Computed values

formula  symmetry  case  theory  remark  result  experimental value
W3Mo5N8  Cm  V_N^{0} (site 6 of 6), supercell of 32 atoms  GGA-PBE  -  N(E) within ~0.4 eV of EF 0.420 states/eV per atom  -
IrNiSi2  Pmc21  (010) surface, 6.0 Å film  r²SCAN  doubtful: it includes the strain energy of another functional's geometry  surface energy γ 2.9 J/m²  -
In3Ga3AsSb5  Cm  -  PBE+D3  -  E_f -0.2 eV/atom  -
ReNCl4  I4  S substituting for N, 1 in 4  rev-vdW-DF2  -  total spin magnetic moment of the cell 1 μ_B; max. atomic spin moment ms 0.310 μ_B  -
TaFe  Pm-3m  -  GGA-PBEsol  -  N(E) within ~0.4 eV of EF 0.822 states/eV per atom; degree of spin polarisation around EF 56.93 %; max. atomic spin moment ms 1.081 μ_B; mixing enthalpy (reference states: Ta and Fe, both in space group Im-3m) -183.8 meV atom⁻¹  -
WMoS4  P-6m2  -  HSE06@PBE  -  calculated maximum gap around the Fermi energy 1.341 eV; calculated HOMO-LUMO energy gap ΔEHL 1.341 eV  WMoS4 (alloy, P63/mmc): band gap = 1.4 eV (photoluminescence at ambient conditions)
WMoO6  Pm  sheet, 1 layer  PBE0@PBE  doubtful  ionization energy 9.7 eV  -
InGaSSe  R3m  -  PBE+D3(BJ)  -  calculated direct band gap 0.764 eV  -
Fe3MnPtNi (110)  P4mm  5.4 Å thick film  GGA-PBEsol  -  N(E) within ~0.2 eV of EF 1.184 states/eV per atom; degree of spin polarisation around EF -46.64 %; max. atomic spin moment ms 3.673 μ_B  -
BVCGe  R3m  two-dimensional (2D) nanosheet, 3L  DFT-LDA  -  N(E) within ~0.2 eV of EF 0.523 states/eV per atom  -
Ga2AlAs2P  I-4m2  -  PBE+D3(BJ)  -  calculated E_gap 1.1 eV  -
graphite (C)  P63/mmc  two-dimensional (2D) nanosheet, 2L  rev-vdW-DF2  -  cleaving energy 0.4 J/m²  -
RuCoSi2 (100)  P21  4.6 Å thick film  GGA-PBEsol  -  surface energy γ 2.8 J/m²  -
HfSnS2Te2  Pm  two-dimensional (2D) nanosheet, 1-layer  PBE+D3(BJ)  -  avg. NN distance rNN 2.657 angstrom; out-of-plane distance between the outermost atoms 3.306 angstrom; lattice parameter a 3.760 angstrom; unit-cell parameter b 6.814 angstrom  -
cubic ZrO2  Fm-3m  -  GGA-PBEsol  -  cell volume per atom 11 Å³ per atom  volume = 11.34 Å³/atom (diffraction)
CdSnPAs (11-20)  R3m  8.5 Å thick film  optB88-vdW  -  EA 4.7 eV  -
TaWSe4  P-6m2  P_Se (next to 3 W), 1 out of 16  vdW-DF2  doubtful: it includes the strain energy of another functional's geometry  substitution energy E_sub 1.0 eV  -
WRuN2  P3m1  C_i^{0}, supercell of 32 atoms  rVV10  -  N(E) within ~0.4 eV of EF 0.474 states/eV per atom  -
delta′-Ti2N (001)  I41/amd  6.6 Å thick film  GGA-PBEsol  -  avg. NN distance rNN 2.034 angstrom; slab thickness between the outermost nuclei 4.632 angstrom; shortest interatomic distance 1.978 angstrom  -
NbTiAl10  P312  Zn substituting for Al (site 2 of 5), 1 in 30  DFT-LDA  doubtful: it includes the strain energy of another functional's geometry  substitution energy E_sub 0.5 eV  -
Cu2InAlO4 (010)  C2/m  4.5 Å thick film  DFT-LDA  -  surface energy γ 1.3 J/m²  -
ZrTiO4  Pmc21  neutral Ti vacancy, 24-atom cell, from the pure elements  GGA-PBEsol  -  defect formation enthalpy ΔHf 15.9 eV  -
GaAl6P7  Cm  Al_P^{0} (site 7 of 7), pure-element reservoirs, 42-atom supercell  GGA-PBE  doubtful: it includes the strain energy of another functional's geometry  defect formation enthalpy ΔHf 4.5 eV  -
In3Ga2P2As3  R3m  -  MACE-MPA-0+D3(BJ) (machine-learned potential)  -  bulk modulus 63 GPa  -
NiPt  R-3m  -  GGA-PBE  -  magnetization M 0.5 μB per atom  Ni0.5Pt0.5 (alloy, Fm-3m): saturation moment per atom = 0.22 μB (average moment per atom)
Sn3Ge3H2  -  two-dimensional (2D) nanosheet  r²SCAN  -  vacuum work function 4.3 eV  -
Cd5Sn  R32  V_Cd^{0} (next to 10 Cd and 2 Sn), supercell of 24 atoms  GGA-PBEsol  doubtful  N(E) within ~0.4 eV of EF 0.359 states/eV per atom  -
wurtzite-derived Zn3MoN4  -  -  SevenNet-l3i5 (machine-learned potential)  -  E_f -0.2 eV/atom  -
InSn (010)  C2/m  5.1 Å thick film  GGA-PBE  doubtful  N(E) within ~0.2 eV of EF 0.449 states/eV per atom  -
ZrTi2N3  I4/mmm  W_Ti, 1 out of 10  GGA-PBE  -  lattice parameter a 3.111 angstrom; unit-cell edge length c 13.16 angstrom; average of the 6 shortest interatomic distances from the doping site 2.224 angstrom; change in cell volume per atom 0.231 %  -
Cs2SnBrCl5 (100)  I4mm  14.8 Å thick film  HSE  -  calculated direct band gap 3.645 eV  -
LuTe2  P4/nmm  V_Lu^{0}, 24-atom supercell, Te-rich conditions  GGA-PBEsol  -  defect formation enthalpy ΔHf 0.3 eV  -